Calculated properties

hexagonal-diamond Ge (P63/mmc) / DFT-HSE06 / theoretical energy band gap: 0.30 eV
cubic Cu2NiSn (Fm-3m) / WC / density of electronic states g(E) within roughly 0.2 eV on either side of the Fermi level: 0.430 states/eV per atom / average Fermi velocity: 7.464 10⁵ m/s
tetragonal LaIrIn5 (P4/mmm), biaxially strained by +0.8% in the (001) plane / PET-MAD-S 1.6 (machine-learned potential) / V/N: 24.2 Å³ per atom
cuprite (Cu2O), biaxially strained by +2.4% in the (111) plane / optB88-vdW / theoretical direct band gap: 0.468 eV [measured: unstrained Cu2O (cuprite, Pn-3m): band gap 2.17 eV]
tetragonal ordered W0.5Mo0.5 (I41/amd) / PET-OMat-S (machine-learned potential) / energy difference ΔE with respect to the Cmmm ordered configuration: 0.044 meV atom⁻¹
anatase-type ZrO2 / DFT-r2SCAN / V/N: 14.4 Å³ per atom [measured: ZrO2 (P21/c): volume 11.88 Å³/atom (diffraction)]
rhombohedral Zn2HfSnO6 (R3), biaxially strained by +2% in the (0001) plane / MACE-MPA-0 (machine-learned potential) (remark: doubtful) / energy relative to the unstrained structure: 9.449 meV atom⁻¹ / mean in-plane normal stress in the tension-positive convention: 6.330 GPa
rhombohedral ordered Cd0.5Hg0.5S (R3m), +2.4% (0001) biaxial strain, out-of-plane dimension fixed / DFT-r2SCAN / energy relative to the unstrained structure: 11.49 meV atom⁻¹ / mean in-plane normal stress in the tension-positive convention: 2.989 GPa
α-PbO, biaxially strained by -0.5% in the (001) plane / DFT (LDA) (remark: without LO-TO splitting) / highest optical phonon frequency at Γ: 451 cm⁻¹
monoclinic ordered CdTe0.5Se0.5 (Cm), +3% [010] uniaxial strain / DFT-PBEsol / hole eff. mass (directional harmonic avg.): 0.113 m_e
BaSrZrSnO6 (P42/mmc) / DFT-PBE (remark: doubtful: it includes the strain energy of another functional's geometry) / energy difference ΔE with respect to the F-43m ordered configuration: 8.079 meV atom⁻¹
ScCu2InO4 (P-3m1) / SevenNet-l3i5 (machine-learned potential) / V/N: 13.6 Å³ per atom